DFT results

monoclinic Li8Sn11SBr32 [C2/m]
functional: HSEsol
calculated E_g: 2.70 eV

RbCu2Ga3O6 [R-3m]
functional: HSE06
calculated E_g: 2.55 eV

Rb2ZnGeSe4 [I-42m]
functional: HSEsol
calculated E_g: 2.67 eV

RbKSi4O9 [P-1]
functional: HSE06
calculated E_g: 5.65 eV

CuBe2GaTe4 [I-42m]
functional: HSE06+D3
calculated E_g: 1.53 eV

Lu3Ga5O12 garnet
functional: HSE06
calculated E_g: 5.19 eV
measured: optical gap 5.53 eV (295 K, absorption onset)

Ba2InAs2F [I-42d]
functional: r2SCAN+rVV10
calculated E_g: 1.04 eV

TlZnBO3 [P-1]
functional: HSE06
calculated E_g: 3.84 eV

hexagonal NaHf4Al3C5Sb2 [P6_3/mmc]
functional: r2SCAN
calculated E_g: 0.00 eV

Cs2HfI4Br2 [Imm2]
functional: HSE06
calculated E_g: 3.09 eV

triclinic Ba3PbBi4O12 [P1]
functional: HSE06
calculated E_g: 0.78 eV

Li2Ca2Pd2H [P-4m2]
functional: r2SCAN
calculated E_g: 0.00 eV